Calculated properties

RbNaWSe4 (space group P2_1/m) / r2SCAN+rVV10 / mean Bader charge on rubidium atoms: 0.83 e / mean Bader charge on sodium atoms: 0.88 e / mean Bader charge on tungsten atoms: 1.46 e / mean Bader charge on selenium atoms: -0.79 e
Ca3Sb4 (space group Cmcm) / r2SCAN+rVV10 / ρλ product along the least favorable axis: 78.0 ×10⁻¹⁶ Ω m²
Ti4NiAl11 (space group P4mm) / r2SCAN meta-GGA / logarithmic volume derivative of the magnetic moment: 1.19 / bulk modulus of elasticity: 119 GPa
KLi6BiO6 (space group R-3m) / r2SCAN meta-GGA / energy separation between the two highest valence bands: 0.06 eV
YCoIr (space group Imma) / r2SCAN meta-GGA / unscreened intraband plasma energy: 3.63 eV / unscreened plasma energy (minimum over polarisation directions): 3.49 eV / lowest bulk plasmon energy: 13.48 eV / plasmonic figure of merit −ε′/ε″ at 633 nm: 0.03 / opaque-surface solar absorptance α_sol: 40 % / visible light transmission (VLT) through a 10 nm film: 18 %
LaNiAuGe2 (space group P4/nmm) / r2SCAN meta-GGA / volume: 19 Å³/atom
ScSnNbO6 (space group P42nm) / r2SCAN shifted to the HSE06 gap / n(0): 2.11 / electronic contribution to the dielectric constant: 4.45 / real part of the complex refractive index at 589 nm: 2.17 / Δn (long-wavelength limit): 0.115 / optical anisotropy Δn (589 nm): 0.120 / Abbe value: 28
Zr3IrZn2 (space group P-3m1) / r2SCAN meta-GGA / imaginary part of the interband dielectric function at 3 eV: 11 / imaginary part of the interband dielectric function at 5 eV: 11
Y3RhGe2 (space group Pnma) / r2SCAN meta-GGA / shortest Rh–Ge bond length: 2.57 angstrom / shortest Y–Rh bond length: 2.81 angstrom
Y3MgRu (space group Fmmm) / r2SCAN meta-GGA / mean Y Bader volume: 21.0 Å^3 / mean Mg Bader volume: 33.4 Å^3 / mean Ru Bader volume: 34.4 Å^3
Na2Ca3NpO6 (space group C2/m) / r2SCAN meta-GGA / m_e* (7° from [101]): 25 m0 / electron effective mass along the b axis: 43 m0
Ta13Nb3 (space group Amm2) / r2SCAN meta-GGA / electron occupation of the 5d subshell per tantalum atom: 4.0 / band center ε_5d − E_F of occupied Ta states: -1.70 eV / electron occupation of the 4d subshell per niobium atom: 4.3 / band center ε_4d − E_F of occupied Nb states: -1.69 eV
NdRh2B2C (space group I4/mmm) / r2SCAN meta-GGA / Nd-5d N(E_F) per eV per Nd atom: 0.28 / Rh-4d N(E_F) per eV per Rh atom: 0.44 / B-2p N(E_F) per eV per B atom: 0.17 / C-2p N(E_F) per eV per C atom: 0.29
TaNiB3 (space group Cmcm) / r2SCAN meta-GGA / mean Bader charge on tantalum atoms: 1.61 e / mean Bader charge on nickel atoms: 0.25 e / mean Bader charge on boron atoms: -0.62 e
La2YSn7 (space group Cmmm) / r2SCAN meta-GGA (remark: metallic, and in good metals electrons carry most of the heat) / ratio of bulk to shear moduli (K/G): 1.92 / speed of longitudinal sound waves: 3.75 km/s / transverse speed of sound: 2.08 km/s / mean sound velocity v_m: 2.31 km/s / Debye temperature: 226 K / κ_L,min: 0.47 W/m·K
perovskite potassium tantalate / GW (G0W0@r2SCAN) / calculated minimum direct energy gap: 4.61 eV / quasi-particle pole strength at the valence band top: 0.75 / Z(CBM): 0.81 / calculated SOC-corrected band gap: 3.76 eV / calculated minimum direct band gap with spin-orbit coupling: 4.40 eV [experiment: smallest direct gap 4.35 eV (single crystal, spectroscopic ellipsometry), band gap 3.5 eV (perovskite, approximate)]